Simulation summary

PBE gives TiTa2C3 (P-3m1) (under uniaxial strain of -3.6% in the [0001] direction, other dimensions fixed) a DOS near E_F (about ±0.2 eV) of 0.306 states/eV per atom, an E(ε) − E(0) of 25.49 meV per atom and a uniaxial stress σ (positive in tension) of -20.88 GPa.
PET-MAD-S 1.6 (machine-learned potential) gives ZrZn3 (I4/mmm) a formation enthalpy of -0.27 eV/atom.
PBE predicts that TaKO3 (Pm-3m) has a computed E_g^dir of 2.741 eV. Experimentally, TaKO3 (Pm-3m) has a smallest direct gap of 4.15 eV (295 K, spectroscopic ellipsometry).
PBE gives PdCo3Si4 (R3) a lattice parameter along the a axis of 6.389 Å, a cell length c of 7.957 Å, a crystallographic density D_x of 7.005 g/cc, a mean NN distance of 2.349 Å, a d_min(Co–first shell) of 2.337 Å and a longest center-to-vertex distance in the Co coordination polyhedron of 2.818 Å.